DFT results

crystal; symmetry; case; functional; volume [Å³/atom]; observed
wurtzite ZnO; -; -; DFT (PBEsol); 11.8; volume = 11.90 Å³/atom (293 K, diffraction)
Si2GeSn; P-4m2; biaxially strained by -1.5% in the (001) plane; GFN1-xTB (tight binding); 24.6; -
CdZnTe2; P3m1; biaxially strained by +0.8% in the (0001) plane; bond-order (force field); 31.0; -
Y4AsO4Cl; C2/m; -; DFT (PBE); 18.3; -
Ge9Sn; R3m; -; PET-OMAD-S (machine-learned potential); 24.0; -
CsCl-type CoFe; -; 1.5 GPa; EAM (force field); 11.3; CoFe (Pm-3m) at ambient pressure: volume = 11.66 Å³/atom (diffraction)
CdSc2Te4; I-4; uniaxially strained by -3% along [001]; DFT (PBE); 37.7; -
HfTi2SiO8; Pmmm; -; DFT (PBEsol); 10.4; -
B2NP; P-6m2; -; DFT-LDA; 13.0; -
diaspore (HAlO2); -; -; PBEsol+D3(BJ); 7.2; volume = 7.38 Å³/atom (diffraction)
Sn3SSe2; P-3m1; at 3 GPa; vdW-DF-C09; 25.1; -
Pt4Pd2Ge3; Amm2; -; DFT (PBE); 15.6; -
BaSrZr2O6; Pmm2; -; SevenNet-0 (machine-learned potential); 15.1; -
Al4C2Ge; R3m; -; PET-OMat-S (machine-learned potential); 14.5; -
ScInN2; R-3m; uniaxially strained by +1.5% along [1-100]; DFT (PBEsol); 12.1; -
BiGaO3; P63/mmc; -; SevenNet-0 (machine-learned potential); 13.8; -